Computed values

## orthorhombic ditantalum pentoxide (space group No. 59)
DFT-PBEsol results
calculated VBM–CBM gap: 2.2 eV
measured: Ta2O5 (phase not stated): band gap = 4.0 eV

## InBNAs (space group P3m1)
DFT (r2SCAN) results
stiffness matrix element C44: 43.67 GPa
Voigt-Reuss-Hill Poisson ratio ν$_{VRH}$: 0.262
polycrystalline longitudinal elastic wave velocity v$_{l}$: 6.024 km/s
transverse wave speed c$_{T}$ in a polycrystalline solid: 3.420 km/s
Debye temperature (elastic): 459.5 K

## tetragonal calcium lanthanum tantalum oxide (Ca$_{2}$LaTaO$_{6}$) (space group No. 87)
DFT (r2SCAN) results
calculated VBM–CBM gap: 4.0 eV

## Zn₂HgBeTe₄ (space group No. 5)
GLLB-SC results
average electron effective mass: 0.11 m₀

## trigonal Al1 Ga2 N1 P2 (space group No. 156)
DFT-PBE results
average volume per atom: 17 A^3/atom

## 1T-stannic selenide (space group No. 164), at 8 GPa
DFT (LDA) results
wavenumber of the lowest-lying optical phonon at the Brillouin zone centre (negative if imaginary): 160.7 cm^-1

## PtSn4 (space group Ccce)
DFT-PBEsol results
lattice parameter a: 6.421 Å
cell parameter along the b axis: 11.41 Å
c-axis lattice parameter: 6.379 Å
mass per unit volume: 9.524 g/cc
mean nearest-neighbor separation: 2.787 Å
measured: a = 6.426, b = 11.381, c = 6.397 Å (diffraction, on the paper's own axes)

## TaRu3N4 (space group P-3m1)
RPBE results
density of states N(E) averaged over approximately E$_{F}$ ± 0.2 eV: 0.819 states/eV per atom
highest spin moment of any atom: 0.000 μB